compound, space group, method, result, experiment
InGaS2, "P-6m2, hexagonal", GW (G0W0 from PBE), calculated minimum direct band gap 1.944 eV, -
cubic titanium trialuminide, -, DFT (r2SCAN), ΔE_f -0.4 eV/atom, "TiAl3 (I4/mmm): formation enthalpy = -148 kJ/mol (at 298 K, by direct reaction calorimetry)"